formula  space group  case  method  remark  result  observed
Na2TaNbO6  R3, rhombohedral  under biaxial strain of +0.75% in the (0001) plane  AM05  doubtful  hole effective mass (harmonic mean over directions) 2.696 m_e  -
Ba2TiSi2O8  P4bm, tetragonal  -  DFT-LDA  -  atomic volume 14.1 Å^3/atom  volume = 16.17 Å³/atom (diffraction)
C  Ia-3, cubic  under biaxial strain of -2.4% in the (110) plane  DFT (PBEsol)  -  electron effective mass m* 0.43 m_e  unstrained C (diamond, Fd-3m): electron mass = 0.386 m_e (single crystal, conductivity, time-resolved cyclotron resonance)
ZnO  F-43m, cubic  -  DFT (PBEsol)  -  Hill-averaged shear modulus G_H 39.53 GPa; modulus of elasticity (Hill average) 108.7 GPa; elastic tensor component C11 170.9 GPa; elastic tensor component C12 132.8 GPa; elastic tensor component C44 64.16 GPa  ZnO (P63mc): Young's modulus = 123 GPa (298 K, isotropic average from single-crystal elastic constants); ZnO (hexagonal, P63mc): shear modulus = 45 GPa (293 K, polycrystal average from single-crystal data)
PtNiGe2  Pmc2_1, orthorhombic  uniaxial strain ∥ [100]: +0.5%  PET-OMat-S (machine-learned potential)  -  atomic volume 15.3 Å^3/atom  -
MgZnSe2  P3m1, trigonal  -  DFT (PBEsol)  -  mass density 4.236 g/cc; mean NN distance 2.481 Å; cell length a 4.084 Å; c-axis length 20.16 Å; ⟨d⟩ from the Se site to its 4 NNs 2.508 Å  -
delafossite CuAlO2  R-3m  -  r²SCAN+D3(BJ)  -  theoretical E_gap 2.28 eV  -
TiSi2O6  C2, monoclinic  under biaxial strain of -0.75% in the (001) plane  DFT (PBE)  -  theoretical E_gap 4.15 eV  -
W3S4Se2  -  2D slab, biaxially strained in plane by +3%  HSE06 hybrid DFT  doubtful  VBM depth below vacuum 5.60 eV  -
Mg2CdZn3O6  R3, rhombohedral  -  HSE06 hybrid DFT  -  theoretical E_g (direct) 2.938 eV  -
GdOBr  P4/nmm, tetragonal  -  RPBE+D3(BJ)  -  net magnetization 2.33 μ_B/atom  -
GaBN2  P3m1  +0.8% biaxial strain in the (0001) plane  r2SCAN meta-GGA  -  cell length a 2.909 Å; c-axis length 14.34 Å; mass density 5.147 g/cc; mean NN distance 1.672 Å; shortest bond length from B to its first coordination sphere 1.501 Å; longest B bond length in the first coordination shell 1.532 Å  -
HfNbRe2  C2/m, monoclinic  lattice parameters set to TaNbRe2 values  DFT (PBE)  -  density of electronic states g(E) within roughly 0.2 eV on either side of the Fermi level 0.525 states/eV per atom; ⟨v_F⟩ 6.054 10⁵ m/s  -
AuInHf2O6  P4/mmm, tetragonal  -  DFT (PBE)  -  enthalpy of formation -2.00 eV/atom  -
h-ScN  -  -  DFT (PBE)  -  theoretical E_gap 0.41 eV  ScN (Fm-3m): band gap = 0.9 eV
HfGeZr2O8  P1  +1.5% uniaxial strain along [100]  DFT (PBE)  -  atomic volume 11.6 Å^3/atom  -